Simulation summary

At the GW (G0W0 from PBE) level, Sn3SSe5 (P3m1, trigonal) shows a calculated energy gap of 1.0 eV. When Sn3SSe5 (alloy, P-3m1) is measured, the optical gap is 1.41 eV (300 K, piezoreflectance).